When tetragonal Ga3AgEu [I4mm] is calculated with SCAN+rVV10 (remark: not the ground state), the volume is 19.9 Å³/atom. When orthorhombic Au2Pt3Ti [Cmmm] is calculated with r2SCAN+rVV10, the volume is 15.7 Å³/atom. When tetragonal AlNi2V [P4/mmm] is calculated with HISS, the volume is 11.5 Å³/atom. We ran PBEsol on rhombohedral In2Pd4SmMg [R-3m] and found that its volume is 18.3 Å³/atom. We ran r2SCAN+D3(BJ) on monoclinic C2H5O3Re [P21/c] and found that its volume is 10.6 Å³/atom. In the lab, it shows a volume of 11.16 Å³/atom (150 K, diffraction). When trigonal Pt3SSe5 [P31m] is calculated with MACE-MPA-0+D3(BJ) (machine-learned potential) (remark: doubtful: it relaxed to a cell whose proportions differ from the given one's by over 8%), the volume is 19.9 Å³/atom. We ran PBEsol on tetragonal GaAlCo4Nb2 [P4/mmm] (ordered, space group P4/mmm, 33% unlike pairs) and found that its volume is 12.5 Å³/atom. We ran HSE06 on orthorhombic AlIn5P3Sb3 [Amm2] and found that its volume is 24.0 Å³/atom. We ran r²SCAN on orthorhombic AgPS [Pnma] (P = 0.5 GPa) and found that its volume is 20.5 Å³/atom. We ran LDA on hexagonal V2MgB6 [P6/mmm] and found that its volume is 7.9 Å³/atom. We ran r²SCAN on tetragonal Fe4WNbTi6 [I4/mmm] and found that its volume is 14.1 Å³/atom. We ran PET-OMat-S (machine-learned potential) on tetragonal Ga3Ir4FeLa2 [P-4m2] (remark: not the ground state) and found that its volume is 19.0 Å³/atom. When orthorhombic Li2RbBrCl2 [Immm] is calculated with r²SCAN, the volume is 24.5 Å³/atom. We ran HSE06 on orthorhombic AuCuPt2Mn4 [C222] and found that its volume is 15.3 Å³/atom. We ran PBEsol on hexagonal AlHf5 [P-62m] and found that its volume is 20.5 Å³/atom. We ran SevenNet-l3i5 (machine-learned potential) on monoclinic ZrCu [Cm] (ε_[001] = -1.5%, uniaxial) and found that its volume is 17.6 Å³/atom. When delafossite InAgO2 ((11-20) plane strained biaxially by -1%) is calculated with HSE06, the volume is 14.7 Å³/atom. In experiments on unstrained InAgO2 (R-3m), the volume is 14.63 Å³/atom (diffraction). When C24H12Cl4N4O2S8 [P-1] (at 3 GPa) is calculated with LDA, the volume is 10.5 Å³/atom. Experimentally, C24H12Cl4N4O2S8 (P-1) at ambient pressure has a volume of 13.26 Å³/atom (293 K, diffraction). We ran PBEsol on LiBGeS4 [I-4] (I-4 order with 100% unlike pairs) and found that its volume is 18.7 Å³/atom. When orthorhombic FeSi2 [Cmce] ((100) plane strained biaxially by -3%) is calculated with PBEsol, the volume is 11.6 Å³/atom. In experiments on unstrained FeSi2 (Cmce), the volume is 12.54 Å³/atom (diffraction). When rhombohedral AuCu2Fe [R-3m] is calculated with optPBE-vdW, the volume is 14.1 Å³/atom. We ran CHGNet 0.3.0+D3(BJ) (machine-learned potential) on rhombohedral VS2H [R3m] (ε_[1-100] = +1%, uniaxial) (remark: doubtful: it relaxed to a cell whose proportions differ from the given one's by over 8%) and found that its volume is 12.3 Å³/atom. We ran PET-OMat-S (machine-learned potential) on tetragonal CrHfN [P4/nmm] and found that its volume is 12.0 Å³/atom. When rhombohedral CaSrO2 [R-3m] ((0001) plane strained biaxially by -2%) is calculated with r²SCAN, the volume is 15.1 Å³/atom.